Computed values

With rev-vdW-DF2, we obtain for ordered Ga₀.₆₂₅Al₀.₃₇₅Te₀.₁₂₅Se₀.₈₇₅ in #156 (-0.75% biaxial strain in the (0001) plane) a computed smallest direct gap of 0.427 eV. Calculations on S₂Se₄W₃ in #156 with r2SCAN+D3(BJ) yield a computed smallest direct gap of 0.846 eV. Calculations on C₆ClI₂N₃O₆ in #5 with HISS+SOC yield a computed smallest direct gap of 3.416 eV. When unstrained CuO2Sc (3-layer polytype, R-3m) is measured, the optical gap is 3.88 eV (powder, UV-vis absorption spectra). With LDA, we obtain for hexagonal delafossite CuO₂Sc (+3% shear strain between [11-20] and [1-100]) a computed smallest direct gap of 2.366 eV. Calculations on Na3VTe4 in P-43m with B1WC yield a computed smallest direct gap of 2.208 eV. Experiment gives unstrained Ag3PS4 (Pmn21) a band gap of 2.43 eV (powder, diffuse reflectance). Calculations on silver tetrathiophosphate (Ag₃PS₄) in #121 (-2% biaxial strain in the (001) plane) with GW (G₀W₀@HSE06) yield a computed smallest direct gap of 2.762 eV. With PBEsol, we obtain for LaSeTeTl in #187 (on the lattice of YTlSeTe) a computed smallest direct gap of 1.514 eV. As measured, MgSnN2 (alloy, Fm-3m) has a band gap of 2.3 eV. Calculations on magnesium tin nitride (MgSnN₂) in #166 with HSE06 yield a computed smallest direct gap of 3.489 eV and a hole mass (harmonic mean over directions) of 0.864 m_e. In experiments on BN (hexagonal layered, P63/mmc), the smallest direct gap is 6.36 eV (film, 300 K, photocurrent excitation spectroscopy). Calculations on BN in F-43m (-2% biaxial strain in the (111) plane) with PBEsol yield a computed smallest direct gap of 8.381 eV. Calculations on rubidium dibromoiodate (RbIBr₂) in #166 (-1.2% uniaxial strain along [0001]) with PBEsol yield a computed smallest direct gap of 2.259 eV. With HSE06@PBE, we obtain for orthorhombic silicon(IV) selenide in #72 a computed smallest direct gap of 2.857 eV. With TASK, we obtain for PbMgS2 in Pmmn (on the lattice of BaMgS2) a computed smallest direct gap of 2.856 eV. With DD-r2SCANH, we obtain for ordered Al₀.₈Ga₀.₂P in #82 (on the lattice of Al4GaAs5) a computed smallest direct gap of 3.065 eV. In the lab, BeSe (zincblende, F-43m) at ambient pressure shows a smallest direct gap of 5.5 eV (direct gap at zone centre). With evGW0@r2SCAN, we obtain for beryllium selenide (BeSe) in #194 (at 8 GPa) a computed smallest direct gap of 3.637 eV. With HSEsol, we obtain for ordered Mg₀.₅Hg₀.₅Se₀.₅Te₀.₅ in #25 (on the lattice of CdHgSeTe) a computed smallest direct gap of 1.055 eV. Calculations on Hg₃Ga₂O₆ (mercury gallium oxide) in #167 with HSEsol yield a computed smallest direct gap of 3.213 eV. With B3PW91, we obtain for tungsten(VI) oxytetrabromide (WOBr₄) in #79 a computed smallest direct gap of 2.139 eV. Calculations on NaNbWO₆ (sodium niobium tungsten oxide) in #113 with evGW0@r2SCAN yield a computed smallest direct gap of 4.175 eV. With HSE06, we obtain for SrIn₂As₂ (strontium indium arsenide) in #166 (on the lattice of SrAl2As2) a computed smallest direct gap of 1.023 eV. With HSE06, we obtain for Cs2LiYI6 in Fm-3m (+1% uniaxial strain along [110]) a computed smallest direct gap of 4.053 eV, an energy relative to the unstrained cell of 0.207 meV/atom and a uniaxial stress, positive in tension of 0.170 GPa. With evGW0@PBEsol, we obtain for Cu₃AuS₂ (copper gold sulfide) in #155 a computed smallest direct gap of 1.868 eV. Calculations on Pb2Hg2SSe3 in R3m with PBE0 yield a computed smallest direct gap of 1.672 eV. With HSE06, we obtain for SnBi₄S₇ (tin bismuth sulfide) in #8 a computed smallest direct gap of 1.094 eV. In the lab, unstrained Bi2Se2Te (alloy, R-3m) shows a band gap of 0.25 eV (ARPES at 10-80 K). Calculations on skippenite (Bi2Se2Te) in R-3m (+1.2% uniaxial strain along [0001]) with HSEsol yield a computed smallest direct gap of 1.337 eV and a median energy of the optical transitions of 2.838 eV.